With HSE06@PBE, we obtain for a neutral vacant sulfur site (VS) in demicheleite-(Br) (bismuth sulfobromide) (Pnma) (24-atom cell) a calculated largest gap near E_F of 2.087 eV and a calculated occupied-unoccupied gap of 2.087 eV. In the lab, undoped BiSBr (Pnma) shows a band gap of 1.95 eV (experimental value quoted from Springer Materials).
With DFT-LDA, we obtain for a neutral vacant silicon site (VSi) (next to 1 Si and 3 Sn) in SnSi3 (R-3m) (32-atom cell) a density of states N(E) averaged over approximately E_F ± 0.4 eV of 0.183 states/eV per atom.
With MS2, we obtain for a substitutional barium impurity at the cesium site (BaCs) in Hg2Cs (Fd-3m) (1 in 8) (remark: doubtful: it includes the strain energy of another functional's geometry) a ΔE_sub of -0.69 eV.
With GGA-PBE, we obtain for the (100) surface of Sr4As2O (I4/mmm) (12.2 Å film) a specific surface energy of 0.73 J/m^2.
With GGA-PBEsol, we obtain for In2AlSb2As (P3m1) a unit cell dimension a of 4.429 Å and a c of 10.81 Å.
With DFT-LDA, we obtain for a substitutional iodine impurity at the sulfur site (IS) (6-fold site) in a sheet of antimony trisulfide (under -0.5% of biaxial strain in its plane, 16.7% I) (remark: doubtful) a WF of 5.31 eV.
Calculations on a (010)-oriented surface of TiGeSi (Imm2) (8.7 Å film) with r²SCAN yield a WF of 4.27 eV.
Calculations on a neutral fluorine interstitial defect (F_i) in germanium (R-3m) (under +2% of biaxial strain in the (111) plane, 32-atom cell, from the pure elements) with PET-MAD-S 1.6 (machine-learned potential) yield a ΔE_f of -1.99 eV.
Calculations on rock salt scandium nitride (Fm-3m) with GGA-PBE yield a crystallographic density D_x of 4.247 g/cm³, a mean nearest-neighbor separation of 2.259 Å and a mean bond length at the N site for 6-fold coordination of 2.259 Å. As measured, it has a density of 4.2 g/cm³.
Calculations on Al2ScYN4 (Pmmm) with DFT-LDA yield a formation enthalpy of -1.57 eV atom⁻¹.
With PET-OMAD-S (machine-learned potential), we obtain for GaAlIn4P4As2 (Cm) a formation enthalpy of -0.27 eV atom⁻¹.
With GGA-PBE, we obtain for a sheet of Hf2Zr3S10 a calculated largest gap near E_F of 1.197 eV and a calculated occupied-unoccupied gap of 1.197 eV.
With DFT-LDA, we obtain for a (11-20)-oriented surface of Pb2SSe (R3m) (8.4 Å film) a specific surface energy of 0.44 J/m^2.
With GGA-PBEsol, we obtain for a (110)-oriented surface of cubic gallium phosphide (11.5 Å film) an E_vac − E_VBM of 5.30 eV. Experimentally, the (110) surface of GaP (F-43m) has an ionisation energy of 5.95 eV ((110) face).
Calculations on a (111)-oriented surface of L12 In3Sc (10.3 Å film) with GGA-PBEsol yield a mean nearest-neighbor separation of 3.069 Å, a slab thickness between the outermost nuclei of 8.122 Å and a min. internuclear distance of 3.017 Å.
Calculations on a slab cut parallel to the (0001) plane of nickel (about 8 Å thick) with DFT-LDA yield a net magnetization of 0.62 μ_B/atom.
Calculations on an aluminum substitutional (AlC) in diamond (carbon) (1 in 32) with r2SCAN+D4 (remark: doubtful: it includes the strain energy of another functional's geometry) yield a ΔE_sub of 6.95 eV.
Calculations on a substitutional indium impurity at the platinum site (InPt) in PtLi2H4 (I4/mmm) (1 in 4) with PET-OMAD-S+D3(BJ) (machine-learned potential) yield a ΔE_sub of 2.99 eV.
With DFT-LDA, we obtain for MgCdGe2As4 (I-4) an average volume per atom of 24.4 Å³ per atom.
Calculations on a (010)-oriented surface of TaHfSi (Ima2) (12.6 Å film) with r²SCAN yield a density of states N(E) averaged over approximately E_F ± 0.2 eV of 0.731 states/eV per atom.
With HSE, we obtain for a sheet of Bi3SbTe6 (Pm) (1 layer) an electron affinity of 4.23 eV.
Calculations on a (001)-oriented surface of thorium digermanide (Cmcm) (9.9 Å film) with r²SCAN yield a mean nearest-neighbor separation of 2.738 Å, a slab thickness between the outermost nuclei of 8.101 Å and a min. internuclear distance of 2.488 Å.
With GGA-PBE, we obtain for a substitutional zinc impurity at the gallium site (ZnGa) (site 2 of 7) in AlGa7N2P6 (R3m) (4.76% Zn) (remark: doubtful) a net μ_spin per cell of 0.200 μB and a maximum local spin moment of 0.026 μB.
Calculations on a neutral vacant hafnium site (VHf) (next to 1 S and 5 Se) in Hf3SSe5 (Cm) (27-atom cell) with RPBE yield a calculated largest gap near E_F of 0.595 eV and a calculated occupied-unoccupied gap of 0.000 eV.